DFT results

vdW-DF-C09 predicts that the (100) surface of ZrMnPt2 [I-4m2] (7.8 Å film) has a work function Φ of 4.1 eV.

HSEsol gives the (010) surface plane of VHf2NbC4 [C2/m] (4.7 Å thin film) a calculated electronic band gap of 0.0 eV.

DFT-r2SCAN gives the (100) surface plane of NbSe4 [P4/mcc] (11.8 Å thin film) a density of states within about 0.2 eV of the Fermi energy of 0.392 states/eV per atom.

DFT-HSE06 gives a (110)-oriented film of Cr4Al (parent-cubic {310} orientation, with a thickness of about 9 Å) a calculated electronic band gap of 0.0 eV.

DD-RSH-CAM predicts that N substituting for O (site 1 of 7) in ThTa2O7 [C2/m] (1 in 28) has a calculated widest band gap in the vicinity of the Fermi level of 3.789 eV, a calculated ε(lowest unoccupied) − ε(highest occupied) of 3.789 eV, a total magnetic moment per cell of 1 Bohr magnetons and a maximum atom-resolved spin moment of 0.715 Bohr magnetons.

r2SCAN+rVV10 gives a neutral Te vacancy (next to 2 Mg, 3 Pb and 1 Sn) in MgPb3Sn2Te6 [P-1] (36-atom cell) a calculated widest band gap in the vicinity of the Fermi level of 0.826 eV and a calculated ε(lowest unoccupied) − ε(highest occupied) of 0.826 eV.

rVV10 gives a substitutional Bi impurity at the Se site (Bi_Se) (site 1 of 3) in Pt5S5Se3Te2 [P3m1] (1 out of 9) a density of states within about 0.4 eV of the Fermi energy of 0.350 states/eV per atom.

DFT-r2SCAN gives the (101) surface plane of tetragonal V5Si3 (4.2 Å thin film) a density of states within about 0.2 eV of the Fermi energy of 0.837 states/eV per atom.

DFT (LDA) gives the (10-10) surface of NbMo2 [P-3m1] (15.5 Å film) a density of states within about 0.2 eV of the Fermi energy of 0.711 states/eV per atom.

DFT-r2SCAN gives the (100) surface plane of Ag2GeS3 [Imm2] (3.8 Å thin film) an electron affinity (EA) of 3.6 eV.

DFT-PBEsol gives Hf3Zr4TiN8 [P3m1] a single-crystal elastic constant C33 of 566.0 GPa, a single-crystal elastic constant C44 of 116.5 GPa and a Voigt-Reuss-Hill Poisson ratio ν_VRH of 0.256.

DFT-r2SCAN predicts that HfAl2Ga [F222] has a volume per atom of 17 Å³/atom.

DFT-r2SCAN predicts that a neutral Ni antisite on the P site (Ni_P) in BaTiNiP2 [I-4m2] (25-atom host supercell) has a mean radial shift ⟨Δr⟩ of the defect's first neighbours (negative if inward) of -0.130 Å and a max. displacement of host atoms of 0.299 Å.

HISS predicts that the (11-20) surface plane of KPbP [P6_3mc] (4.1 Å thin film) has an electron affinity (EA) of 1.9 eV.

DFT-r2SCAN predicts that Co3Cu4 [R3m] has a density of states within about 0.2 eV of the Fermi energy of 0.497 states/eV per atom, a spin polarization near E_F of -45.81 % and a maximum atom-resolved spin moment of 1.922 Bohr magnetons.

PET-MAD-S 1.6 (machine-learned potential) gives the (11-20) surface plane of Mg2Cd3Se3Te2 [R3m] (8.8 Å thin film) a specific surface energy of 0.3 J/m^2.

BLYP gives a substitutional vanadium impurity at the Zn site in rock-salt ZnO [Fm-3m] (3.7% V substitution) (remark: doubtful: the moment doesn't fit the electron count, so bands are partly filled on this k-mesh) a total magnetic moment per cell of 2.741 Bohr magnetons and a maximum atom-resolved spin moment of 2.494 Bohr magnetons.

DFT-HSE06 gives the (110) surface plane of Cu2ZnGeS2Se2 [Pmn2_1] (10.0 Å thin film) a calculated lowest direct band-gap energy E_dir of 2.112 eV. When Cu2ZnGeS2Se2 (alloy, I-4) is measured, the band gap is 1.69 eV (film, external quantum efficiency edge).

DFT-r2SCAN predicts that the (100) surface plane of InAl2P2As [I-4m2] (4.0 Å thin film) has a specific surface energy of 0.7 J/m^2.

DFT-PBEsol predicts that In2BiTe [Cmcm] (remark: without LO-TO splitting) has a highest-frequency Γ mode without LO–TO splitting of 136 cm-1.

DFT-HSE06 gives HfNiSi [R-3m] an a-axis length of 4.084 Å and a unit cell dimension c of 40.44 Å.

DFT-PBEsol gives the (10-10) surface plane of ScAgSe2 [P-3m1] (16.7 Å thin film) an electron affinity (EA) of 4.8 eV.

r2SCAN+D4 gives the (100) surface of ThCuPO [P4/nmm] (3.9 Å film) a specific surface energy of 1.5 J/m^2.

DFT-PBEsol predicts that the (100) surface plane of U2Co2Sn [P4/mbm] (3.6 Å thin film) has a net magnetic moment μ of 0.8 μB/atom.

HISS gives a two-dimensional (2D) nanosheet of BSe [Fmm2] (thickness of 2 layers) (remark: doubtful: the result may owe much to the strain of another method's geometry) a valence band maximum below the vacuum level of 6.3 eV.

rev-vdW-DF2 predicts that Sc4Se3S3 [C2/m] has a directional harmonic mean hole mass ⟨1/m_h*⟩⁻¹ of 0.453 m_e.

DFT-r2SCAN gives a substitutional Zn impurity at the Sn site (Zn_Sn) (site 1 of 2) in CrPd12Sn3 [P4/mmm] (1 out of 6) a density of states within about 0.4 eV of the Fermi energy of 0.718 states/eV per atom, a spin polarization near E_F of 23.82 %, a total magnetic moment per cell of 6.194 Bohr magnetons and a maximum atom-resolved spin moment of 3.443 Bohr magnetons.

rev-vdW-DF2 predicts that the (001) surface of α-Sr2VO4 [I4/mmm] (6.3 Å film) (remark: doubtful: differences from other cells or methods may come from unequal k-meshes, smearings or other settings) has a net magnetic moment μ of 0.1 μB/atom.

DFT-PBEsol predicts that a substitutional Bi impurity at the Ge site (Bi_Ge) (site 2 of 2) in Zn3Ga2Ge3N8 [Cmm2] (1 out of 6) has a density of states within about 0.4 eV of the Fermi energy of 0.101 states/eV per atom.

DFT-PBEsol predicts that the (001) surface plane of InGaAl2O6 [C2/c] (5.2 Å thin film) has an electron affinity (EA) of 5.3 eV.

DFT-HSE06 gives the (110) surface of MoIr5 [C2/m] (10.4 Å film) a work function Φ of 5.3 eV.

DFT-r2SCAN predicts that S substituting for Cl (site 1 of 6) in KTcCl3 [Cc] (1 in 24) has a total magnetic moment per cell of 1 Bohr magnetons and a maximum atom-resolved spin moment of 0.431 Bohr magnetons.